Crystal  Space group  Case  experimental value  Functional  Remark  Result
Ca2CdAsBi  Cmc2_1  -  -  DFT (PBEsol)  doubtful: the gap is so narrow that the bands may be inverted  hole effective mass mh* harmonically averaged over directions 0.092 m0
ZrW2MoN2(110)  P4mm  8.5 Å film  -  r2SCAN meta-GGA  -  density of states N(E) averaged over approximately EF ± 0.2 eV 0.619 states/eV per atom
ScPtGe(001)  Pnma  7.4 Å film  -  HSE03  -  theoretical band gap Eg 0.00 eV
Ti3MoCo2Si3  Amm2  (010) surface, 16.1 Å film  -  SevenNet-l3i5 (machine-learned potential)  -  surface formation energy 2.23 J m-2
C15 TaCo2  Fd-3m  W substituting for Co, 1 in 16  -  PET-OMat-S (machine-learned potential)  -  energy of substitution 0.65 eV
Y2Pd6B  Fm-3m  Zn substituting for Pd, 1 in 24  -  r2SCAN meta-GGA  -  density of states N(E) averaged over approximately EF ± 0.4 eV 0.388 states/eV per atom
Zr5Ge3O  P-31m  Pb_Zr center (8-fold site), 1 in 30  -  DFT (PBEsol)  -  energy of substitution 3.65 eV
rhodium  -  Ni_Rh center, 1 in 27  -  DFT (PBEsol)  -  density of states N(E) averaged over approximately EF ± 0.4 eV 1.416 states/eV per atom
sodium triniobate  Pmmn  Zr_Nb center (4-fold site), 1 in 12  -  r²SCAN+D3(BJ)  -  energy of substitution 0.76 eV
Pd5Au4Ag2  P-1  (100) surface, 14.3 Å film  -  HSEsol  -  theoretical band gap Eg 0.00 eV
Cu5Ag4  I4/mmm  -  -  r2SCAN meta-GGA  -  density ρ 9.788 g cm⁻³; mean NN distance 2.585 Å; a-axis length 8.105 Å; cell parameter along the c axis 3.870 Å; mean Cu–neighbor distance (12 nearest neighbors) 2.685 Å
Sc4CNSe2  P2/m  neutral V_Sc center (next to 2 C and 1 N), 32-atom cell, from the pure elements  -  DFT (PBEsol)  -  energy of formation 4.57 eV
stannite-type Cu2ZnSiTe4  -  vanadium atom occupying a zinc lattice site, 1 in 5  -  MACE-MPA-0+D3(BJ) (machine-learned potential)  -  energy of substitution 1.35 eV
InGa5P6  R3  Si_In center, 1 in 4  -  r²SCAN+D3(BJ)-ATM  doubtful  energy of substitution 1.25 eV
TiVAs(100)  P4/nmm  10.6 Å film  -  r2SCAN meta-GGA  -  surface formation energy 2.08 J m-2
V5Mn6Si  Cmmm  (010) surface, 12.0 Å film  -  r2SCAN meta-GGA  doubtful  density of states N(E) averaged over approximately EF ± 0.2 eV 0.528 states/eV per atom; near-EF spin polarization -1.29 %; largest local magnetic moment (spin contribution) 3.471 Bohr magnetons
CdSnGe2O6(010)  C2/c  10.0 Å film  -  DFT (PBEsol)  -  ionization potential (IP) 5.42 eV
Pb3SnSe4(010)  C2/m  4.3 Å film  -  r2SCAN meta-GGA  -  ionization potential (IP) 4.85 eV
HfGeO4  I41/a  Br substituting for O, 1 in 16  -  HSE06 hybrid DFT  -  a-axis length 4.988 Å; cell parameter along the c axis 10.77 Å; mean shortest interatomic distance from the doping site 2.443 Å; change in average atomic volume 8.080 %
InAl3As2Sb2  Cm  -  -  DFT (PBEsol)  -  hole effective mass mh* harmonically averaged over directions 0.171 m0; G_VRH 29.09 GPa; Young's modulus (Voigt–Reuss–Hill average) 74.68 GPa; Hill-averaged Poisson ratio 0.284; Vickers hardness HV from an empirical formula 4.392 GPa; longitudinal sound speed in the polycrystalline material 4.630 km/s
AgHS  Ama2  -  -  GLLB-SC  -  theoretical smallest direct gap 2.011 eV
Sr2HgP2  Cmc21  As substituting for P (8-fold site), 1 in 12  -  OFR2  doubtful: it includes the strain energy of another functional's geometry  energy of substitution -0.13 eV
Ni2In-type MnCoGe  -  -  ordered moment 2.4 μB (hexagonal Ni2In-type, for Mn, NMR)  r²SCAN+rVV10  -  density of states N(E) averaged over approximately EF ± 0.4 eV 0.462 states/eV per atom; near-EF spin polarization -9.51 %; largest local magnetic moment (spin contribution) 3.654 Bohr magnetons
ScFe4Ga  F-43m  Nb_Sc center, 1 in 4  -  HSE06 hybrid DFT  -  density of states N(E) averaged over approximately EF ± 0.4 eV 0.456 states/eV per atom; near-EF spin polarization -27.72 %; largest local magnetic moment (spin contribution) 2.962 Bohr magnetons
PdNi4  I4/mmm  (110) surface, 9.0 Å film  -  HSE06 hybrid DFT  doubtful: the cells may be in different spin or electronic states, so their differences needn't come from the stated change  total magnetic moment per atom 0.80 μB per atom
Al6AsN5  P31m  -  -  SG4  -  average electron effective mass 0.26 m0
CsNaPbF6  P312  neutral F_i center, 27-atom cell  -  GW (G₀W₀@r²SCAN)  -  theoretical widest DOS gap near the Fermi level EF 6.897 eV; theoretical HOMO-LUMO gap 6.897 eV
Ge7SbSSe6Te  P1  close pair  -  TM  -  theoretical HOMO-LUMO gap 0.181 eV
Sn5Ge2Si5  P1  -  -  HSE06 hybrid DFT  -  theoretical HOMO-LUMO gap 0.023 eV
TiHfTaSe6  P3m1  -  -  rev-vdW-DF2  -  density of states N(E) averaged over approximately EF ± 0.4 eV 0.356 states/eV per atom
Co5Pt4  -  (110) surface slab, about 11 Å thick ({100} on the underlying cubic axes), with Cu for the outermost Co  -  r2SCAN meta-GGA  -  total magnetic moment per atom 1.05 μB per atom
MgMn2O8  -  Re substituting for Mn in a sheet, 1 in 6  -  PBEsol+U  doubtful  ionization potential (IP) 8.46 eV